First-principles data

hcp Ru [P6_3/mmc] by DFT-LDA -> average volume per atom 13.1 A^3/atom [experimental value: volume = 13.55 Å³/atom (diffraction)]
LiIn3 [Pm-3m] by AM05 (remark: doubtful) -> average DOS within approximately ±0.4 eV of the Fermi level 0.361 states/eV per atom
Ba2 Fe1 Nb1 O6 [Amm2], neutral niobium self-interstitial (Nb_i), 30-site supercell by DFT (PBE) (remark: not the ground state) -> average DOS within approximately ±0.4 eV of the Fermi level 0.266 states/eV per atom, near-E_F spin polarization -42.18 %, net spin magnetisation per cell 7.954 μB, maximum site-projected spin moment 3.213 μB
NaCl-type SnAs by DFT (PBEsol) -> formation energy from the elements -0.11 eV atom⁻¹